DFT results

YNi2Sb2, (100) film, about 9 Å thick (on the ordered crystal's own axes), with Pd for the outermost Ni; HSE06; DOS within ~0.2 eV of EF 0.421 states/eV per atom
Au2GeSb (space group Pmmn, #59); PBEsol; DOS within ~0.2 eV of EF 0.404 states/eV per atom
PdAu4SnAs2 (space group Immm); LDA (remark: doubtful: it includes the strain energy of another functional's geometry); formation energy -0.02 eV atom⁻¹
avogadrite (potassium borofluoride) (space group Pnma, #62), (100) slab, 4.3 Å film; HISS; theoretical bandgap 10.60 eV
hafnium zirconium tantalum nitride HfZr2TaN4 (space group P3m1, #156), neutral zirconium vacancy (site 2 of 2), 32-atom cell; mBEEF; DOS within ~0.4 eV of EF 0.324 states/eV per atom
BaPtIn2 (space group Cmcm), (001) surface, 12.0 Å film; r2SCAN; work function φ 3.73 eV
La3GeN, (100) surface slab, about 10 Å thick (on the ordered crystal's own axes), with Gd for the outermost La; HSE06; theoretical bandgap 0.00 eV
calcium thallium bromide CaTl2Br4 (space group C2/m, #12), (100) slab, 12.2 Å film; HSE06; theoretical minimum direct energy gap 4.460 eV
mercury monoxide (HgO) (space group P3221, #154), iridium replacing mercury, 8.33% Ir; HSE06; theoretical largest spacing between adjacent energy levels near the Fermi level 0.548 eV; theoretical electronic gap between occupied and empty levels 0.440 eV; net spin magnetization integrated over the cell 1 μ_B; largest on-site spin moment 0.595 μ_B [lab value: undoped HgO (Pnma): band gap 2.19 eV (powder, photoconductivity)]
rubidium silver oxide RbAgO2 (space group Pmmm, #47); vdW-DF-C09; cell volume per atom 17.0 A^3/atom
VPt3 (space group P63/mmc), (0001) surface, 6.7 Å film; r2SCAN; DOS within ~0.2 eV of EF 0.845 states/eV per atom; near-EF spin polarization 42.17 %; largest on-site spin moment 1.365 μ_B
ordered Sr0.5Ca0.5Bi3 (space group P4/mmm, #123), cadmium replacing bismuth (next to 8 Bi and 4 Sr), 1 in 24; r2SCAN (remark: doubtful); ΔE_sub 0.14 eV